DFT results

In3GaTeSe3 in Pm
functional: PET-MAD-S 1.6 (machine-learned potential)
cell volume per atom: 28.1 Å³ per atom

ordered Sn$_{0.5}$Ge$_{0.5}$ in C2/m
functional: r2SCAN
remark: doubtful: it relaxed to a cell whose proportions differ from the given one's by over 8%
cell volume per atom: 23.3 Å³ per atom

ZnIn$_{3}$AsS$_{4}$ in P1
functional: PET-OMAD-S (machine-learned potential)
cell volume per atom: 25.0 Å³ per atom

In$_{2}$LuAlS$_{6}$ in R3
functional: MACE-MPA-0 (machine-learned potential)
cell volume per atom: 21.5 Å³ per atom

KMgTeI in P3m1
functional: PBEsol
cell volume per atom: 37.4 Å³ per atom

CdGaSbSe in R3m
functional: PBEsol
cell volume per atom: 28.2 Å³ per atom

cobalt monogermanide in Pnma
functional: MS1
cell volume per atom: 12.6 Å³ per atom

CsCl-type PdAl
functional: HISS
cell volume per atom: 14.1 Å³ per atom

nickel diphosphide in Pnnm
functional: r2SCAN
cell volume per atom: 13.7 Å³ per atom
measured: NiP2 (C2/c): volume 14.50 Å³/atom (diffraction)

BaZnO2 in Cmcm, at 8 GPa
functional: PBEsol
cell volume per atom: 14.1 Å³ per atom
measured: BaZnO2 (P3121) at ambient pressure: volume 16.84 Å³/atom (diffraction)

Zr$_{3}$NiN in Cmcm
functional: HSE06
cell volume per atom: 16.0 Å³ per atom

hafnium molybdate in P$\bar{3}$m1
functional: HSE06+D3
cell volume per atom: 16.3 Å³ per atom